Calculated properties

With r²SCAN, we obtain for K2NaMnH5 (I4/mcm) a site magnetic moment (max.) of 3.36 Bohr magnetons, a μ0M of 0.00 T and an energy by which FM order is favored over the best competing order of -31.3 meV per magnetic atom.

With GGA-PBEsol, we obtain for tetragonal PtMnO4 (I41md, no. 109) a site magnetic moment (max.) of 2.14 Bohr magnetons, a μ0M of 0.00 T, a spin polarization ratio at the Fermi energy (absolute value) of 0.0 % and an energy by which FM order is favored over the best competing order of -63 meV per magnetic atom.

With r2SCAN+rVV10, we obtain for monoclinic FeNa5S4 (P21/m, no. 11) a site magnetic moment (max.) of 3.67 Bohr magnetons, a μ0M of 0.00 T and an energy by which FM order is favored over the best competing order of -26 meV per magnetic atom.

With r²SCAN, we obtain for tetragonal EuLi2GeO4 (I-42m, no. 121) a site magnetic moment (max.) of 6.74 Bohr magnetons, a μ0M of 0.88 T and an energy by which FM order is favored over the best competing order of 1 meV per magnetic atom.

Calculations on tetragonal MoCrCoO6 (P-421m, no. 113) with r²SCAN yield a site magnetic moment (max.) of 2.30 Bohr magnetons, a μ0M of 0.40 T and an energy by which FM order is favored over the best competing order of 1 meV per magnetic atom.

With r²SCAN, we obtain for trigonal MnMg2SrH8 (P-3m1, no. 164) a site magnetic moment (max.) of 0.75 Bohr magnetons, a μ0M of 0.00 T and an energy by which FM order is favored over the best competing order of -2 meV per magnetic atom.

Calculations on orthorhombic Mn2SrO4 (Ama2, no. 40) with r2SCAN+U yield a site magnetic moment (max.) of 3.30 Bohr magnetons, a μ0M of 0.00 T and an energy by which FM order is favored over the best competing order of -18 meV per magnetic atom.

Calculations on gamma-manganese oxyhydroxide (P21/c, no. 14) with r²SCAN yield a site magnetic moment (max.) of 3.18 Bohr magnetons, a μ0M of 0.00 T and an energy by which FM order is favored over the best competing order of -69.8 meV per magnetic atom.

With r2SCAN+rVV10, we obtain for orthorhombic CrSbSe3 (chromium antimony triselenide) (Pnma, no. 62) a site magnetic moment (max.) of 2.91 Bohr magnetons, a μ0M of 0.30 T and an energy by which FM order is favored over the best competing order of 1.7 meV per magnetic atom. Experiment gives it a net moment of 0.6 μB/atom (at 1.8 K, by magnetometry, on a polycrystal).

With r²SCAN, we obtain for GdZrN2 (R-3m) a site magnetic moment (max.) of 6.90 Bohr magnetons, a μ0M of 1.51 T, a spin polarization ratio at the Fermi energy (absolute value) of 9 % and an energy by which FM order is favored over the best competing order of 1.1 meV per magnetic atom.

Calculations on Be4UN4 (P-3m1) with r²SCAN (remark: the magnetic order is undecided) yield a site magnetic moment (max.) of 0.64 Bohr magnetons, a μ0M of 0.11 T, a spin polarization ratio at the Fermi energy (absolute value) of 25 % and an energy by which FM order is favored over the best competing order of 0.0 meV per magnetic atom.

With r²SCAN, we obtain for hexagonal Co2Fe3Lu (P6/mmm, no. 191) a site magnetic moment (max.) of 2.81 Bohr magnetons, a μ0M of 1.50 T, a spin polarization ratio at the Fermi energy (absolute value) of 48 % and an energy by which FM order is favored over the best competing order of 126 meV per magnetic atom.

With r²SCAN, we obtain for hexagonal MnKH3 (P63/mmc, no. 194) a site magnetic moment (max.) of 2.96 Bohr magnetons, a μ0M of 0.61 T, a spin polarization ratio at the Fermi energy (absolute value) of 46 % and an energy by which FM order is favored over the best competing order of 5 meV per magnetic atom.

Calculations on rhombohedral V3TiLi3O8 (R-3m, no. 166) with r2SCAN+U (remark: the magnetic order is undecided) yield a site magnetic moment (max.) of 1.50 Bohr magnetons, a μ0M of 0.16 T and an energy by which FM order is favored over the best competing order of -26 meV per magnetic atom.

Calculations on K2Tl2Ni3Cl10 (I4/mmm) with r2SCAN+U yield a site magnetic moment (max.) of 1.65 Bohr magnetons, a μ0M of 0.00 T and an energy by which FM order is favored over the best competing order of -115 meV per magnetic atom.

With r2SCAN+U, we obtain for trigonal WCrCl6 (P-31m, no. 162) a site magnetic moment (max.) of 2.67 Bohr magnetons and a μ0M of 0.00 T.

With r²SCAN, we obtain for tetragonal Fe4Mn4N (I4/mmm, no. 139) a site magnetic moment (max.) of 3.08 Bohr magnetons, a μ0M of 0.00 T, a spin polarization ratio at the Fermi energy (absolute value) of 0.0 % and an energy by which FM order is favored over the best competing order of -5 meV per magnetic atom.

Calculations on tetragonal Co4YP3 (P4/mmm, no. 123) with r²SCAN (remark: the magnetic order is undecided) yield a site magnetic moment (max.) of 0.44 Bohr magnetons, a μ0M of 0.00 T, a spin polarization ratio at the Fermi energy (absolute value) of 0.0 % and an energy by which FM order is favored over the best competing order of -2 meV per magnetic atom.

Calculations on CrWF6 (R-3) with r2SCAN+rVV10 yield a site magnetic moment (max.) of 2.62 Bohr magnetons, a μ0M of 0.71 T and an energy by which FM order is favored over the best competing order of 15 meV per magnetic atom.

Calculations on Hf2NbCo3 (P-3m1) with r²SCAN yield a site magnetic moment (max.) of 1.52 Bohr magnetons, a μ0M of 0.50 T, a spin polarization ratio at the Fermi energy (absolute value) of 68 % and an energy by which FM order is favored over the best competing order of 18.7 meV per magnetic atom.

With r²SCAN, we obtain for tetragonal Mn2NaSbTe (P4mm, no. 99) a site magnetic moment (max.) of 4.18 Bohr magnetons, a μ0M of 0.00 T and an energy by which FM order is favored over the best competing order of -342 meV per magnetic atom.

Calculations on monoclinic Mn2Si2O7 (Cm, no. 8) with r2SCAN+U+rVV10 yield a site magnetic moment (max.) of 3.26 Bohr magnetons, a μ0M of 0.00 T and an energy by which FM order is favored over the best competing order of -3 meV per magnetic atom.

With r2SCAN+U+rVV10, we obtain for VO (Pm-3m) a site magnetic moment (max.) of 1.43 Bohr magnetons, a μ0M of 0.00 T and a spin polarization ratio at the Fermi energy (absolute value) of 0.0 %.

Calculations on K2Ni2PtO6 (R3) with r²SCAN yield a site magnetic moment (max.) of 1.62 Bohr magnetons, a μ0M of 0.00 T and an energy by which FM order is favored over the best competing order of -2 meV per magnetic atom.